DFT results

Compound; Space group; Case; Method; Remark; Result; experiment
Cd4ZnSSe4(11-20) surface; R3m; 8.4 Å film; HISS; doubtful: it includes the strain energy of another functional's geometry; surface formation energy 0.35 J m-2; -
Mn4FeGe3; P-31m; neutral V_Fe defect, 32-atom cell; PBEsol+DMFT; -; "maximum long-time d-shell magnetic moment in the paramagnetic phase 3.137 μ_B; largest unscreened (instantaneous) d-shell local moment 3.383 μ_B"; -
Ga5AlSb6; Pm; neutral Al-on-Ga antisite (site 4 of 5), 24-atom cell, from the pure elements; SevenNet-0 (machine-learned potential); -; ΔEf -0.12 eV; -
BaMnGa2Ge; P2/m; As substituting for Ge, 1 in 6; PBEsol; -; electronic density of states near the Fermi level (within about 0.4 eV) 0.403 states/eV per atom; -
plumbous oxide (PbO); Pnma; -; r2SCAN+rVV10; -; atomic volume 18.7 Å^3/atom; PbO (P4/nmm): volume 19.83 Å³/atom (295 K, diffraction)
V2W; P6_3/mmc; -; PBEsol; -; "electronic density of states near the Fermi level (within about 0.4 eV) 0.812 states/eV per atom; polycrystalline shear modulus in the Voigt-Reuss-Hill approximation 101.0 GPa; Young's modulus E in the Hill approximation 267.1 GPa; stiffness matrix element C11 393.5 GPa; stiffness matrix element C12 181.7 GPa; stiffness matrix element C13 184.3 GPa"; -
Mg3Rh2Zn4(100) surface; C2/m; 12.5 Å film; HSE12s; doubtful: it includes the strain energy of another functional's geometry; surface formation energy 1.41 J m-2; -
InGaP2; P4/mmm; -; optB88-vdW; -; "electronic density of states near the Fermi level (within about 0.4 eV) 0.523 states/eV per atom; mixing energy relative to InP and GaP in the Fm-3m structure 41.18 meV atom⁻¹"; -
Ca2MgS3; P-3m1; (11-20) surface, 9.7 Å film; HSE06; -; ionization potential (IP) 5.06 eV; -
TiMnGaC; P-6m2; Si_C defect, 1 in 8; r²SCAN; -; "unit-cell parameter a 3.076 Å; mean dopant-site bond length (CN = 6) 2.344 Å"; -
Ba3Zr2TiO9; P-3m1; neutral V_O defect (next to 2 Zr), 30-atom cell; PBEsol; doubtful; "total spin magnetic moment of the cell 0.188 μ_B; largest single-site spin moment (m_max) 0.013 μ_B"; -
cubic Laves phase TiCo2; -; -; r²SCAN; -; unit-cell parameter a 6.578 Å; a = 6.716 Å (TiCo2(c), cubic)
InAl4P5; I-4; (100) surface, 13.1 Å film; PBEsol; doubtful: the cell isn't fully relaxed; surface formation energy 1.55 J m-2; -
PbZnSeTe; -; Tl substituting for Pb in a sheet, 1 in 9; HISS; -; "calculated largest Eg near the Fermi energy 1.337 eV; largest single-site spin moment (m_max) 0.160 μ_B"; -
SrMg6Zn4; P-6m2; neutral V_Zn defect (9-fold site), 33-atom cell; HSE06; -; electronic density of states near the Fermi level (within about 0.4 eV) 0.337 states/eV per atom; -
KBrF6; R-3m; (11-20) surface, 3.8 Å film; HSE06; -; ionization potential (IP) 8.94 eV; -
Sc2RuIr; Fm-3m; -; HSE06; -; calculated bandgap energy 0.00 eV; -
disodium hexachloropalladate (Na2PdCl6); -; sheet; TPSS; -; electron affinity 5.91 eV; -
BaNi2Si(10-10) surface; P6_3/mmc; 13.9 Å film; r2SCAN+rVV10; -; electronic density of states near the Fermi level (within about 0.2 eV) 0.711 states/eV per atom; -
Ti2MoMn3(110) surface; P4/mmm; 4.2 Å film; PBEsol+DMFT; -; calculated bandgap energy 0.00 eV; -
LuScNb2Si2; P4mm; -; PET-MAD-S 1.6 (machine-learned potential); -; atomic volume 19.1 Å^3/atom; -
La5Co2Ge; Fmmm; neutral La vacancy (14-fold site), 32-atom cell, from the pure elements; LDA; doubtful: it includes the strain energy of another functional's geometry; ΔEf 1.12 eV; -
211 MAX phase Ti2AlC; -; Hf_Ti defect, 1 in 16; r2SCAN+SOC; -; electronic density of states near the Fermi level (within about 0.4 eV) 0.362 states/eV per atom; -
AuCu3-type USn3(111) surface; -; 10.5 Å film; HSE06; "not the ground state; doubtful"; net magnetization 0.67 μ_B/atom; -
W3MoSe6Te2; Imm2; neutral V_Se defect (next to 3 W), 24-atom cell, from the pure elements; PBEsol; doubtful: it includes the strain energy of another functional's geometry; ΔEf 3.12 eV; -
Nb2W2S3Se5; Pm; -; HISS; -; electronic density of states near the Fermi level (within about 0.4 eV) 0.280 states/eV per atom; -
Ir3Co5Ni2; P3m1; Au_Ir defect (next to 9 Ir and 3 Ni), 16.7% Au; PBEsol; -; "unit-cell parameter a 2.604 Å; length of lattice vector c 20.41 Å; mean dopant-site bond length (CN = 12) 2.728 Å; volume change per atom 1.259 %"; -
Hf2Ni(100) surface; I4/mcm; 9.5 Å film; HSE06; -; calculated bandgap energy 0.00 eV; bulk Hf2Ni (C16, I4/mcm): band gap 0 eV (a metal, no gap)
In2SbTe; P4/mmm; -; PBEsol; -; Debye temperature ΘD from the average sound velocity 201.2 K; -
LuTlPo2(11-20) surface; R-3m; 4.4 Å film; HSE06; -; calculated bandgap energy 2.32 eV; -
Cu3AsS2Se2; Fmm2; Ge_As defect, 1 in 4; SG4; -; electronic density of states near the Fermi level (within about 0.4 eV) 0.370 states/eV per atom; -
Zr5Fe4Co; P4/mmm; -; r²SCAN; -; "electronic density of states near the Fermi level (within about 0.2 eV) 0.796 states/eV per atom; spin polarization near the Fermi level -23.29 %; largest single-site spin moment (m_max) 1.832 μ_B"; -